Calculated properties

| crystal | symmetry | case | theory | remark | magnetic moment [Bohr magnetons per atom] | observed |
|---|---|---|---|---|---|---|
| Mg7MnO8 | P4/mmm | uniaxial strain ε = +1% along [110] | TASK | - | 0.31 | - |
| Mn3Sn | Pm-3n | at the lattice parameters of V3Sn | r2SCAN | - | 2.70 | - |
| C14H12CoN2O10 | P-1 | external pressure of 4 GPa | r²SCAN+rVV10 | doubtful | 0.08 | - |
| spinel CdCr2Se4 | Fd-3m | - | HSE03 | - | 0.86 | saturation moment per atom = 0.8443 μB (single crystal, 4.5 K, dc saturation magnetization at 60 kOe) |